Computed values

## NbRuCoTi (No. 216)
LDA results
remark: not the ground state
magnetic moment: 0.29 μB per atom

## PtCo5Al6 (No. 65)
WC results
magnetic moment: 0.12 μB per atom

## Mg2CuF8 (No. 12)
GAM results
magnetic moment: 0.09 μB per atom

## NiSeO3 (Pnma)
TM results
remark: not the ground state
magnetic moment: 0.40 μB per atom

## AgCr4MnSe8 (No. 216), (001) plane strained biaxially by -0.8%
HSE06 results
magnetic moment: 1.14 μB per atom

## Lu3TiO (No. 123), at the lattice parameters of Gd3TiO
r2SCAN results
magnetic moment: 0.61 μB per atom

## rutile VO2 (No. 136)
vdW-DF results
magnetic moment: 0.33 μB per atom

## Cr3Al4 (No. 139), (001) plane strained biaxially by -0.8%
LDA results
magnetic moment: 0.25 μB per atom

## ZrTiCo2 (No. 225), (111) plane strained biaxially by -2.4%
LDA results
magnetic moment: 0.00 μB per atom

## NiOBr (No. 59)
BEEF-vdW results
magnetic moment: 0.29 μB per atom

## YCr2AlO6 (No. 146)
HSEsol results
magnetic moment: 0.60 μB per atom

## FePd2Ni (P2/m), at 4 GPa
vdW-DF-C09 results
magnetic moment: 1.07 μB per atom

## CuFeO2 (No. 194), ↑↓↑↓ spin order
PBEsol results
magnetic moment: 0.00 μB per atom
measured: CuFeO2 (delafossite, rhombohedral, R-3m): saturation moment per atom = 1.25 μB (powder, in a saturating field, 8 K, pulsed-field magnetization)

## UPTe (No. 129)
WC results
magnetic moment: 0.54 μB per atom
measured: UPTe (I4/mmm): saturation moment per atom = 0.4567 μB (5 K, spontaneous moment from easy-axis magnetisation)

## RuCo7 (P-6m2)
HISS results
magnetic moment: 1.94 μB per atom

## Ta3Mn8Mg (P3m1), on the lattice of Ta3Mn8Zn
HSE06 results
magnetic moment: 0.86 μB per atom

## Ru3RhCo6 (No. 156), +4.5% axial strain along [1-100] at fixed cross-section
HSE06 results
magnetic moment: 1.54 μB per atom

## LaFeSnN (No. 129), alternating spin-up and spin-down (001) planes
PBEsol results
magnetic moment: 0.00 μB per atom

## Mo2TiSe6 (No. 162), at the lattice parameters of Zr2TiSe6
HSE06 results
magnetic moment: 0.44 μB per atom

## murdochite-type Mg6MnO8, +1% axial strain in the [001] direction
vdW-DF-C09 results
magnetic moment: 0.20 μB per atom

## Lu2Ni3MnGe4 (No. 115)
LDA results
remark: doubtful
magnetic moment: 0.15 μB per atom

## Mn2RuAuSb2 (P-4m2), +2% uniaxial strain along [110]
PBEsol+SOC results
magnetic moment: 1.18 μB per atom

## Gd2MoO2 (No. 139)
r2SCAN results
magnetic moment: 3.60 μB per atom

## Ba2PdNiSb2 (No. 187), +2.4% equibiaxial strain in (0001), other strain components zero
r2SCAN results
magnetic moment: 0.09 μB per atom

## Pd4CoNi4 (I4/mmm)
PBEsol results
magnetic moment: 0.69 μB per atom

## L12 FePt3 (Pm-3m), -0.8% biaxial strain in the (001) plane
LDA results
remark: not the ground state
magnetic moment: 1.01 μB per atom
measured: unstrained FePt3 (disordered, Fm-3m): saturation moment per atom = 1 μB (disordered by plastic deformation, 24.9 at.% Fe)

## Ca2RuNbO6 (C2/m)
MS-PBEl results
magnetic moment: 0.10 μB per atom

## B2 CoFe, +0.8% axial strain in the [001] direction
PBEsol results
magnetic moment: 2.24 μB per atom
measured: unstrained CoFe (Pm-3m): saturation moment per atom = 2.4 μB (nearly complete atomic order)

## MnFe2MgN (No. 123), (001) plane strained biaxially by +1%
WC results
magnetic moment: 0.82 μB per atom

## Au7Mn2 (P-31m)
HSE06 results
remark: not the ground state
magnetic moment: 1.02 μB per atom

## CrIr2Ni (No. 119)
TASK results
magnetic moment: 0.00 μB per atom

## MnNiCl6 (No. 162)
MS2 results
magnetic moment: 0.63 μB per atom